Within vdW-DF2, MgNi3C (Pm-3m) is found to have a net spin moment of 0.00 μB/atom.

Within r2SCAN+D3, cobalt titanate (CoTiO3) (R-3, no. 148) is found to have an E_f of -2.48 eV atom⁻¹. In experiments on it, the formation enthalpy is -291.5 kcal/mol, or -2.528 eV/atom (298 K).

Within optB86b-vdW, B27 titanium monosilicide is found to have a cell volume per atom of 14.8 Å³/atom.

Within r2SCAN0, the cesium mercury tin selenide Cs2HgSn3Se8 (P2_12_12_1, no. 19) (on the r2SCAN+rVV10 structure) is found to have a computed E_g (direct) of 2.73 eV. Experimentally, it has a band gap of 1.96 eV (orthorhombic).

Within HSE06+D3, scheelite-type europium(II) tungstate (remark: D3 may have made this false) is found to have an ε_s of 9.4. Experimentally, it has a static permittivity of 7.3 (scheelite type, at 450 kHz).

Within r2SCAN+D3, the lead bismuth selenide Pb7Bi4Se13 (C2/m, no. 12) is found to have an E_f of -0.57 eV atom⁻¹.

BaMgF4 (Cmc21) was studied in r2SCAN+D4, Reuss's bound, as under hydrostatic pressure, where its compression modulus equals 58 GPa. Measurements on it find a bulk modulus of 60.65 GPa (orthorhombic, 293 K, adiabatic, Hill average of measured single-crystal constants, ultrasonic pulse).

full-Heusler Ni2HfSn (Fm-3m) was studied in rVV10, where its cell volume per atom equals 15.7 Å³/atom. As measured, Ni2HfSn (Fm-3m) has a volume of 15.19 Å³/atom (diffraction).

Within r2SCAN+rVV10, helvine (Be3Mn4Si3O12S) is found to have a single-crystal elastic constant C33 of 171 GPa, a single-crystal elastic constant C44 of 53.7 GPa and a single-crystal elastic constant C66 of 53.7 GPa.

Nd2Te3 (Pnma) was studied in LAK (remark: 4f levels left out), where its computed E_g (direct) equals 0.46 eV. Experimentally, Nd2Te3 (Th3P4 type, I-43d) has a band gap of 0.6 eV.

Within DFT (LDA), TlTiO(PO4) (Pna21) is found to have an E_f of -2.64 eV atom⁻¹.

Within vdW-DF3-opt2, B33 HfPt (Cmcm) is found to have an E_f of -1.14 eV atom⁻¹. In the lab, it shows a formation enthalpy of -226 kJ/mol (experimental value quoted from Gachon et al.).

Within rev-vdW-DF2, Zn2P2S6 (C2/m) is found to have a cell volume per atom of 19.9 Å³/atom.

intermetallic Co2Al5 (P6_3/mmc, no. 194) was studied in optB86b-vdW, where its sound velocity, longitudinal equals 7.47 km/s, its v_T equals 4.42 km/s and its Debye temperature equals 609 K. Experiment gives Co2Al5 (P63/mmc) a Debye temperature of 601 K (single crystal, calorimetric, relaxation calorimetry).

Within r2SCAN+rVV10, tremolite Ca2Mg5Si8O22(OH)2 is found to have a cohesive energy (E_c) of 6.09 eV atom⁻¹.

calcium metavanadate (CaV2O6) (C2/m, no. 12) was studied in RPBE (remark: it relaxed far from the starting structure), where its high-frequency dielectric constant ε_∞ equals 3.66.

Within DFT-HSE06, chalcopyrite silver gallium sulfide (I-42d, no. 122) is found to have a computed electronic band gap of 2.24 eV. When AgGaS2 (I-42d) is measured, the band gap is 2.6 eV.

sodium metasilicate (Na2SiO3) (Cmc2_1, no. 36) was studied in revPBE+D3, where its cell parameter a equals 10.517 Å, its unit-cell edge length b equals 6.085 Å and its c lattice constant equals 4.816 Å. In the lab, it shows a = 10.43, b = 6.02, c = 4.81 Å (diffraction, on the paper's own axes).

cubic silicon diphosphide was studied in DFT-PBE, where its E_f equals -0.14 eV atom⁻¹.

Within BEEF-vdW, tetragonal sodium thioantimonate is found to have a cell parameter a of 7.208 Å and a c lattice constant of 7.403 Å. When it is measured, a = 7.16, c = 7.291 Å (tetragonal, powder, structural analysis from earlier work).

α-diniobium carbide (Pnma, no. 62) was studied in r2SCAN-L, where its cell volume per atom equals 14.1 Å³/atom.

AlB2-type tantalum diboride was studied in LAK, where its E_f equals -0.65 eV atom⁻¹. As measured, it has a formation enthalpy of -52 kcal/mol (hexagonal).

Mn5Si3O12 (Ia-3d) was studied in B3LYP, where its cell volume per atom equals 10.6 Å³/atom. As measured, Mn5Si3O12 (Ia-3d) has a volume of 10.40 Å³/atom (diffraction).

Na2In2GeS6 (Cc, no. 9) was studied in vdW-DF-cx, where its cell parameter a equals 12.140 Å, its unit-cell edge length b equals 7.861 Å, its c lattice constant equals 12.285 Å and its β angle equals 108.77 degrees. When it is measured, a = 12.165, b = 7.821, c = 12.236 Å (single crystal, 293 K, single-crystal X-ray diffraction, on the paper's own axes).